K2O (Fm-3m): theory against experiment

Volume
- calculated, LDA: 19.69 Å³/atom
- calculated, HSE06+D3: 20.25 Å³/atom
- calculated, PBE: 22.58 Å³/atom
- calculated, PBEsol: 21.31 Å³/atom
- calculated, PET-MAD-S 1.6 (machine-learned potential): 21.5 Å³/atom
- calculated, r²SCAN: 21.57 Å³/atom
- experiment: 22.22 Å³/atom (diffraction)

Lattice constant a
- calculated, LDA: 6.182 Å
- experiment: 6.44 Å (fluorite, X-ray diffraction)
- experiment: 6.436 Å (anti-fluorite, 298 K)
- experiment: 6.45 Å (cF12)